Computed values

Calculations on Mo3Si2 (P4/mbm, no. 127) with DFT-LDA yield a calculated band gap E_g of 0.00 eV.
Calculations on MgZn3Se3Te (Amm2) with hybrid DFT (HSE06) yield a calculated band gap E_g of 2.17 eV.
With BEEF-vdW, we obtain for SrBrI (C2/m, no. 12) a calculated band gap E_g of 4.10 eV. In experiments on SrBrI (Pnma), the optical gap is 5.7 eV (78 K).
Calculations on MgBeSi2P4 (I-4) with DFT-LDA yield a calculated band gap E_g of 1.11 eV.
Calculations on AuInGeO4 (I-4, no. 82) (in the unit cell of AgInGeO4) with hybrid DFT (HSE06) (remark: doubtful) yield a calculated band gap E_g of 1.16 eV.
With DFT (r2SCAN), we obtain for TiRhAl2 (P4mm, no. 99) (in the unit cell of TiAgAl2) a calculated band gap E_g of 0.00 eV.
With hybrid DFT (HSE06), we obtain for K2NaIrH6 (Fm-3m, no. 225) (+1.6% (110) biaxial strain) a calculated band gap E_g of 3.81 eV.
Calculations on half-Heusler TiPtGe (F-43m) (+1.6% biaxial strain in the (001) plane) with QSGW yield a calculated band gap E_g of 1.34 eV.
Calculations on Pb4HgSTe4 (R3m, no. 160) with MN15-L yield a calculated band gap E_g of 0.36 eV.
Calculations on AgAuGa2Te4 (P1, no. 1) with hybrid DFT (HSE06) (remark: doubtful: it relaxed to a cell whose proportions differ from the given one's by over 8%) yield a calculated band gap E_g of 1.26 eV.
With vdW-DF, we obtain for LaLu2In (P4/mmm, no. 123) a calculated band gap E_g of 0.00 eV.
Calculations on InAl4N2As3 (I-4m2, no. 119) (in the unit cell of GaAl4N2As3) with WC yield a calculated band gap E_g of 0.00 eV.
With v2-sregTM, we obtain for NaAgHgGeSSe3 (P1, no. 1) (under biaxial strain of +2% in the (010) plane, other dimensions fixed) a calculated band gap E_g of 0.41 eV.
Calculations on ScTi5W2Zn4 (I4/mmm, no. 139) with r²SCAN+D3(BJ)-ATM yield a calculated band gap E_g of 0.00 eV.
Calculations on ordered K1.5Rb0.5GeAs2 (Cm, no. 8) with DFT (PBEsol) yield a calculated band gap E_g of 0.82 eV.
Calculations on BaBi2ZrO6 (R-3, no. 148) with hybrid DFT (HSE06) yield a calculated band gap E_g of 3.88 eV.